Computed values

BiSb3Te6, 2D form; DFT-LDA; ionization potential (IP): 5.3 eV
AlMo3Nb3Pt [Pmm2], uniaxial [100] strain of -3%, laterally clamped; PW91; DOS within ~0.2 eV of E_F: 1.082 states/eV per atom
CGe3Si2Sn2 [R3m]; SCAN; DOS within ~0.2 eV of E_F: 0.164 states/eV per atom
O3TiY [P63/mmc]; PW91 (remark: doubtful: it includes the strain energy of another functional's geometry); ΔH_f: -3.3 eV atom⁻¹
ClI3K4 [Pm-3m]; PET-MAD-S 1.6+D3(BJ) (machine-learned potential); lowest zone-center optical phonon frequency (negative if imaginary): 28.25 1/cm
FeGa2LaO6 [I-42m]; GGA-PBEsol (remark: doubtful); calculated electronic band gap: 0.5 eV
Pb2SSe [P3m1]; r²SCAN; lowest zone-center optical phonon frequency (negative if imaginary): 41.56 1/cm
Ag4InLa2Mg [P4/mmm]; GGA-PBE; calculated electronic band gap: 0.0 eV
Mg6STe5 [Cm]; PET-OMat-S (machine-learned potential) (remark: without LO-TO splitting); highest phonon wavenumber at q = 0 (without LO–TO splitting): 314 1/cm
Ba2LaNaO12Ti4 [P-42m], cell parameters taken from NaPb2LaTi4O12; GGA-PBE; calculated smallest direct gap: 1.861 eV
C3GeO8 [C2], +3% (001) biaxial strain; GGA-PBEsol; V/N: 9 Å3/atom
Al2AsGa2P3 [Pm]; GGA-PBEsol; directionally averaged hole effective mass (harmonic mean): 0.222 mₑ
WC-type vanadium nitride; MACE-MPA-0 (machine-learned potential); V/N: 9 Å3/atom; vs experiment: VN (Fm-3m): volume 8.82 Å³/atom (293 K, diffraction)
PtS4Zr, 2D form, uniaxial Δa/a_0 = +1.6%, with a the shortest lattice vector; GGA-PBEsol; ionization potential (IP): 6.1 eV
As3Ga2Sb [P3m1]; DFT-LDA; V/N: 25 Å3/atom
GaS2SeTi2 [C2]; r²SCAN (remark: doubtful: it includes the strain energy of another functional's geometry); ΔH_f: -0.9 eV atom⁻¹